| Crystal | Space group | Case | Theory | Volume per atom [Å³ per atom] | expt. |
|---|---|---|---|---|---|
| ordered Cs0.5Rb0.5Br | P4/mmm | - | LDA | 40.4 | - |
| CaLa | P4/mmm | - | LDA | 35.0 | - |
| InAl2Sb3 | P3m1 | - | LAK | 32.9 | - |
| KYTe2 | R-3m | - | PET-MAD-S 1.6 (machine-learned potential) | 35.6 | - |
| nickeline (NiAs) | P63/mmc | at 4 GPa | LDA | 13.2 | NiAs (P63/mmc) at ambient pressure: volume 14.07 Å³/atom (diffraction) |
| cubic boron arsenide | - | (001) plane strained biaxially by -1.2% | PBE+D3 | 13.5 | unstrained BAs (F-43m): volume 13.63 Å³/atom (diffraction) |
| gallium(III) arsenide (GaAs) | - | (111) plane strained biaxially by +1.5% | MS2 | 23.0 | unstrained GaAs (F-43m): volume 22.59 Å³/atom (diffraction) |
| alpha-chromium metal | - | - | PBEsol | 11.1 | volume 11.99 Å³/atom (diffraction) |